Computed values

Calculations on B$_{7}$N$_{4}$As$_{3}$ (I$\bar{4}$m2) with r2SCAN+rVV10 yield a volume per atom of 8.9 Å3/atom.

Calculations on TaLaBa$_{2}$S$_{6}$ (R$\bar{3}$) with HSE06 yield a volume per atom of 27.1 Å3/atom.

Calculations on AgPdNb$_{4}$ (Cmmm) with HSE06 yield a ΔE$_{f}$ of -0.11 eV/atom.

Calculations on Rb$_{4}$SSe (P4/mmm) with B1WC yield a calculated minimum direct band gap of 2.897 eV.

With optPBE-vdW, we obtain for LaZrCo2Ge2 (P-3m1) a volume per atom of 18.7 Å3/atom.

With HSE06, we obtain for CaYCo2Ge2 (P-3m1) a ΔE$_{f}$ of -0.19 eV/atom.

Calculations on AlCu$_{2}$Ca (P6$_{3}$/mmc) with PBEsol yield a bulk elastic modulus of 59 GPa.

With r²SCAN, we obtain for CdZn3Se4 (R3m) (-1.2% biaxial strain in the (11-20) plane) a lowest optical phonon frequency at Γ (imaginary shown as negative) of 32.21 cm⁻¹.

Calculations on AlInPSb (Pmm2) with PET-MAD-S 1.6 (machine-learned potential) yield a volume per atom of 27.2 Å3/atom.

With PBEsol, we obtain for SrAg2GaGe (Imm2) an electrical resistivity at 300 K of 35.9 μΩ-cm.

Calculations on Zn$_{4}$VTi (P4/mmm) with r²SCAN yield an electrical resistivity at 300 K of 15.8 μΩ-cm.

With LDA, we obtain for Zn2SSe (P3m1) (+2.25% uniaxial strain along [0001], other dimensions held) an E$_{strain}$ of 4.164 meV per atom and a uniaxial stress (tension positive) of 3.303 GPa.

With PBEsol, we obtain for Al$_{2}$In$_{2}$N$_{3}$P (P3m1) a lowest optical phonon frequency at Γ (imaginary shown as negative) of 34.00 cm⁻¹.

With HSE06, we obtain for La2In3Ge (Pmm2) a calculated E$_{g}$ of 0.00 eV.

With r²SCAN, we obtain for Al$_{4}$SrO$_{7}$ (C2/c) (-1% uniaxial strain along [010]) (remark: without LO-TO splitting) a highest-frequency Γ mode without LO–TO splitting of 971 cm⁻¹.

Calculations on Al$_{2}$NiS$_{4}$ (C2/m) with PBEsol+U+SOC yield a net spin moment of 0.00 μB/atom.

Calculations on Bi$_{2}$Pb$_{3}$Te$_{6}$ (R$\bar{3}$m) with GFN1-xTB (tight binding) yield a G$_{H}$ of 22.43 GPa, an E$_{VRH}$ of 61.32 GPa, a C$_{11}$ of 112.2 GPa, a C$_{12}$ of 50.49 GPa, a C$_{13}$ of 68.75 GPa and a C$_{33}$ of 91.09 GPa.

With r2SCAN+rVV10, we obtain for ZrInSe (P4/nmm) a DOS near E$_{F}$ (about ±0.2 eV) of 0.449 states/eV per atom.

With HSE06, we obtain for Fr4ZnSb2 (R-3m) a cell parameter a of 6.650 angstrom, a cell length c of 30.78 angstrom, a ρ$_{calc}$ of 5.075 g/cm^3 and a mean NN distance of 3.344 angstrom.

With vdW-DF3-opt1, we obtain for GaCoIrSc (F$\bar{4}$3m) a volume per atom of 14.0 Å3/atom.

Calculations on Mo$_{2}$TiTaSi$_{4}$ (Pm) with TM (remark: doubtful: it includes the strain energy of another functional's geometry) yield a ΔE$_{f}$ of -0.58 eV/atom.

With r²SCAN, we obtain for Al$_{3}$GaInSb$_{5}$ (R3m) a hole effective mass (harmonic mean over directions) of 0.146 m_e.

With HSE06, we obtain for Cd$_{2}$PbRb$_{2}$S$_{4}$ (C2/m) a calculated minimum direct band gap of 2.802 eV.

Calculations on Pd$_{3}$Cs$_{2}$Se$_{4}$ (Fmmm) with HSE06 yield a ΔE$_{f}$ of -0.94 eV/atom.

Calculations on TaHfVO$_{6}$ (P4$_{2}$nm) with PET-OMat-S (machine-learned potential) yield a G$_{H}$ of 83.96 GPa, an E$_{VRH}$ of 221.7 GPa, a C$_{11}$ of 263.9 GPa, a C$_{12}$ of 180.8 GPa, a C$_{13}$ of 142.0 GPa and a C$_{33}$ of 412.4 GPa.

Calculations on V$_{2}$CaO$_{6}$ (C2/m) with PBEsol (remark: without LO-TO splitting) yield a highest-frequency Γ mode without LO–TO splitting of 998 cm⁻¹. In experiments on V2CaO6 (C2/m), the highest zone-centre phonon is 958 cm⁻¹ (powder, Raman spectroscopy).

With optB88-vdW, we obtain for AlW (P$\bar{6}$m2) a DOS near E$_{F}$ (about ±0.2 eV) of 0.603 states/eV per atom and a Fermi-surface average of v$_{F}$ of 6.471 10⁵ m/s.

Calculations on Zn$_{2}$PN$_{3}$ (Cmc2$_{1}$) with vdW-DF-cx yield a calculated E$_{g}$ of 2.67 eV. In the lab, Zn2PN3 (Cmc21) shows a band gap of 3.8 eV (powder, 295 K, diffuse reflectance).

With vdW-DF3-opt2, we obtain for CaSn2S3 (I4/mmm) (+1.5% uniaxial strain along [100]) an E$_{strain}$ of 1.171 meV per atom and a uniaxial stress (tension positive) of 1.105 GPa.

With r²SCAN, we obtain for Mg$_{4}$Se$_{3}$Te (Cm) (+1% uniaxial strain along [010]) a static dielectric constant ε$_{0}$ of 7.0.

Calculations on Ag3Au3TaNbS8 (C222) with r2SCAN-L yield a hole effective mass (harmonic mean over directions) of 0.682 m_e and a formation energy referenced to the P$\bar{4}$m2 phases of Ag$_{6}$TaNbS$_{8}$ and Au$_{6}$TaNbS$_{8}$ of 2.172 meV per atom.

With r²SCAN, we obtain for AlInP$_{2}$ (P$\bar{4}$m2) (at 1.5 GPa) (remark: without LO-TO splitting) a highest-frequency Γ mode without LO–TO splitting of 438 cm⁻¹.